Simulation summary

BaPdSi (barium palladium silicide) (P213), (210)-oriented surface / r²SCAN / surface energy 0.96 J/m2
Y2BiO2 (yttrium bismuth oxide) (I4/mmm) / r²SCAN / volume 20.2 Å³/atom
Ca2Ge (Pnma) / r²SCAN+rVV10 / volume 27.4 Å³/atom [experiment: Ca2Ge (P63mc): volume = 31.39 Å³/atom (diffraction)]
Tl2ZrS3 (thallium zirconium sulfide) (P21/m) / HSE06 / computed least direct gap 1.42 eV / computed band gap with spin-orbit coupling 1.40 eV
ordered Ga0.75Al0.25P (I-42m), N interstitial / the study of a defect (r²SCAN, against HSE06's band edges) / defect's formation energy in mid-gap, under the growth that favours it 3.54 eV / interstitial's formation energy in mid-gap, from its element 1.77 eV
Ba3SnO4 (barium tin oxide) (P21/c), (101)-oriented surface / r²SCAN / surface energy 0.53 J/m2
CoNi3Si4 (cobalt nickel silicide) (Pm), (011)-oriented surface / r²SCAN / adsorption energy of whole NH3 in r2SCAN -1.02 eV
Zn3In2Te6 (C2) / r²SCAN+rVV10 / computed least direct gap 1.23 eV
BiInS2 (bismuth indium sulfide) (P21/m) / HSE06 / computed least direct gap 0.19 eV / computed band gap with spin-orbit coupling 0.00 eV
Gd8Al7SiO24 (P-1) / r²SCAN (remark: the magnetic order is undecided) / largest atomic moment 6.75 μB / magnetisation 0.00 T / size of the spin polarisation at Fermi level 1 % / lead of parallel spins over the best other order -1 meV per magnetic atom
ZnInAsSe (Pmn21) / HSE06 / computed band gap 1.00 eV
Zr4ZnSi (zirconium zinc silicide) (P4/mcc), (101)-oriented surface / r²SCAN / surface energy 1.85 J/m2
Mo11RuSi24 (molybdenum ruthenium silicide) (P1) / r²SCAN / magnetic moment 0.00 μB/atom
CaPdF4 (calcium palladium fluoride) (I4/mcm) / r²SCAN / bulk modulus 86 GPa
ErPtAs (erbium platinum arsenide) (P63/mmc) / r²SCAN / formation energy -1.37 eV/atom
Y2MnCo2 (Immm) / r²SCAN / magnetic moment 0.00 μB/atom
Zr7Ta8CrC16 (P-1) / r²SCAN / shear modulus 205 GPa / Young's modulus 492 GPa
CsCl-type LaAg (Pm-3m), (110) surface / r²SCAN / surface energy 0.81 J/m2
Mg2AuGa (P21/m) / r²SCAN / bulk modulus 67 GPa
Co6Ge2Si (Amm2), Sb as a dilute alloying solute / r²SCAN / heat of solution of Sb 0.93 eV / heat of solution of Sb at saturation 1.12 eV / change of volume by one atom of Sb 6.8 Å³
MnPd5Ge (P4/mmm) / r²SCAN / largest atomic moment 4.21 μB / magnetisation 0.00 T / size of the spin polarisation at Fermi level 0.00 % / lead of parallel spins over the best other order -10 meV per magnetic atom
Ni21Sb2P6(110) surface (Fm-3m), non-spin-polarized / r²SCAN / work function 4.95 eV
Pt4Cu3Ge (platinum copper germanide) (I4/mmm), (114)-oriented surface / RPBE (remark: on (114), O next to Ge, H to Cu and Pt) / energy of H2O's fragments side by side in RPBE 0.14 eV
intermetallic Mg2ZrCu (I4/mmm) / r²SCAN / elongation of the equilibrium shape 1 / flatness of the equilibrium shape 1.13 / share of the equilibrium shape on its main form of face 20 % / mean surface energy of the equilibrium shape 1.412 J/m² / formation energy of a 5 nm particle 0.130 eV per atom / sphericity of the equilibrium shape 0.96